Computed values

| crystal | space group | case | method | remark | volume [Å^3/atom] | experimental value |
|---|---|---|---|---|---|---|
| triclinic C2H7N3O2 | No. 2 | - | r2SCAN+D3(BJ) | - | 7.6 | volume 7.98 Å³/atom (293 K, diffraction) |
| monoclinic NaAgIn2Se4 | No. 5 | - | PET-MAD-S 1.6 (machine-learned potential) | - | 29.2 | - |
| Mg2Ti3O8 | C2/m | - | PBEsol | - | 10.8 | - |
| Ba3OS2 | P-3m1 | P-3m1 order with 17% unlike pairs | r2SCAN | - | 28.7 | - |
| La2CuO4 | Cmce | +1.5% biaxial strain in the (001) plane | r2SCAN | - | 13.8 | unstrained La2CuO4 (Cmce): volume 13.58 Å³/atom (diffraction) |
| rhombohedral Sc4InB2N7 | No. 166 | at 4.5 GPa | r2SCAN | - | 9.8 | - |
| triclinic TeS | No. 1 | at 2 GPa | PET-OMAD-S (machine-learned potential) | - | 24.3 | - |
| CoPt2Ni8 | C2/m | -0.5% biaxial strain in the (010) plane | PBEsol | - | 11.3 | - |
| monoclinic Cd2Zn2TeS3 | No. 8 | - | HSE06 | - | 24.8 | - |
| rhombohedral Al3BAs4 | No. 160 | - | CHGNet 0.3.0 (machine-learned potential) | - | 20.7 | - |
| CuV2O6 | P-1 | -0.8% biaxial strain in the (001) plane | HSE06 | - | 13.0 | - |
| tetragonal MgSc2Fe | No. 123 | +1% biaxial strain in the (001) plane | TM | - | 19.1 | - |
| orthorhombic Ag3AlF8 | No. 21 | +2% uniaxial strain along [100] | PBEsol | - | 15.5 | - |
| rhombohedral La4Pb3 | No. 148 | - | PET-MAD-S 1.6 (machine-learned potential) | - | 34.2 | La4Pb3 (I-43d): volume 33.81 Å³/atom (diffraction) |
| tetragonal Li3NbO4 | No. 139 | - | PBEsol | - | 8.9 | Li3NbO4 (C2/m): volume 9.39 Å³/atom (20 K, diffraction) |
| orthorhombic Na2SiSe3 | No. 36 | -0.5% biaxial strain in the (001) plane | PBEsol | - | 27.3 | - |
| trigonal Ta2MoO6 | No. 162 | - | HSE06 | - | 11.8 | - |
| orthorhombic Hf3Nb3Pt2 | No. 25 | -3% uniaxial strain along [010] | PBEsol | - | 17.6 | - |
| orthorhombic Sc4TeS2 | No. 63 | - | r2SCAN | - | 20.5 | - |
| rhombohedral Hg3MgSTe3 | No. 160 | - | r2SCAN | - | 32.7 | - |
| tetragonal RuAl2 | No. 139 | -2% uniaxial strain along [110] | WC | - | 13.7 | - |
| hexagonal NbRuCo | No. 194 | - | HSE12 | - | 13.3 | - |
| hexagonal Cr2ZnN | No. 194 | - | PET-OMat-S (machine-learned potential) | doubtful: it relaxed to a cell whose proportions differ from the given one's by over 8% | 11.2 | - |
| orthorhombic Ti2Pt3Ni3 | No. 47 | +0.5% uniaxial strain along [010] | PET-OMat-S (machine-learned potential) | - | 13.6 | - |